{"formula": "RuIr", "sg": "P-3m1", "case": "-1% biaxial strain in the (0001) plane", "xc": "SCAN", "volume [A^3/atom]": 13.3}
{"formula": "tetragonal Ni3Ti", "sg": "I4/mmm", "observed": "Ni3Ti (P63/mmc): volume 11.67 Å³/atom (diffraction)", "xc": "BEEF-vdW", "volume [A^3/atom]": 11.9}
{"formula": "MgBeMn2Te4", "sg": "R3m", "xc": "PBEsol", "remark": "not the ground state", "lowest ω_opt(Γ) (< 0 if imaginary) [cm⁻¹]": 25.33}
{"formula": "monoclinic Ni3Ir8", "sg": "C2/m", "case": "at 5 GPa", "xc": "SOGGA11", "DOS near EF (about ±0.4 eV) [states/eV per atom]": 1.234}
{"formula": "monoclinic AlAu", "sg": "P21/m", "case": "uniaxially strained by +0.5% along [001]", "xc": "HISS", "DOS near EF (about ±0.2 eV) [states/eV per atom]": 0.182}
{"formula": "orthorhombic Cu6Co3TiZr2", "sg": "Cmmm", "xc": "MS-PBEl", "remark": "doubtful: it includes the strain energy of another functional's geometry", "formation energy per atom [eV atom⁻¹]": -0.15}
{"formula": "triclinic C12H4I4O2S4", "sg": "P-1", "case": "at 1.5 GPa", "observed": "C12H4I4O2S4 (P-1) at ambient pressure: volume 17.76 Å³/atom (300 K, diffraction)", "xc": "r2SCAN+D3(BJ)", "volume [A^3/atom]": 15.5}
{"formula": "ZnWO4", "sg": "P2/c", "case": "at 5 GPa", "xc": "DSH", "theoretical E_gap [eV]": 5.26}